{"formula": "NiAl2", "sg": "No. 71", "case": "(001) facet, 8.0 Å slab", "xc": "PBE", "surface energy σ [J m-2]": 1.57}
{"formula": "WMo", "sg": "Cmmm", "case": "(100) surface, 9.5 Å film", "xc": "MACE-MPA-0 (machine-learned potential)", "surface energy σ [J m-2]": 3.63}
{"formula": "IrAl3", "sg": "C2/m", "case": "(010) surface, 5.8 Å film", "xc": "SevenNet-l3i5 (machine-learned potential)", "surface energy σ [J m-2]": 1.39}
{"formula": "Ga6Se3TeS2", "case": "freestanding sheet", "xc": "PBEsol", "remark": "doubtful", "S–neighbour distance averaged over the 3 closest atoms [Å]": 2.360}
{"formula": "Cd2ZnS2Se", "sg": "No. 8", "case": "(010) facet, 8.0 Å slab", "xc": "LDA", "mean NN distance [Å]": 2.342, "geometric slab thickness excluding atomic radii [Å]": 6.621, "shortest nearest-neighbor distance [Å]": 2.224}
{"formula": "Pb5Se3Te2", "sg": "C2/m", "case": "(100) surface, 19.1 Å film", "xc": "PBEsol", "electron affinity (EA) [eV]": 4.11}
{"formula": "TiTaO4", "sg": "No. 65", "xc": "PBEsol", "remark": "doubtful", "N(E) within ~0.4 eV of E_F [states/eV per atom]": 0.477, "spin polarization near the Fermi level [%]": 33.20}
{"formula": "cubic K2SiF6", "sg": "No. 225", "case": "(110) facet, 8.6 Å slab", "xc": "PBEsol", "ionisation energy [eV]": 8.31}
{"formula": "SnGeBi4Te8", "sg": "No. 8", "case": "freestanding sheet, 2L", "xc": "r2SCAN+D3(BJ)", "remark": "doubtful", "work function Φ [eV]": 5.28}
{"formula": "Ta3W4", "sg": "No. 146", "xc": "r2SCAN", "N(E) within ~0.4 eV of E_F [states/eV per atom]": 0.581}
{"formula": "rock salt InN", "sg": "No. 225", "xc": "PBEsol", "remark": "doubtful", "average volume per atom [Å3/atom]": 12.6, "experiment": "InN (P63mc): volume 15.39 Å³/atom (diffraction)"}
{"formula": "CaGa2As2", "sg": "No. 166", "case": "(11-20) facet, 8.1 Å slab", "xc": "PBE", "electron affinity (EA) [eV]": 3.48}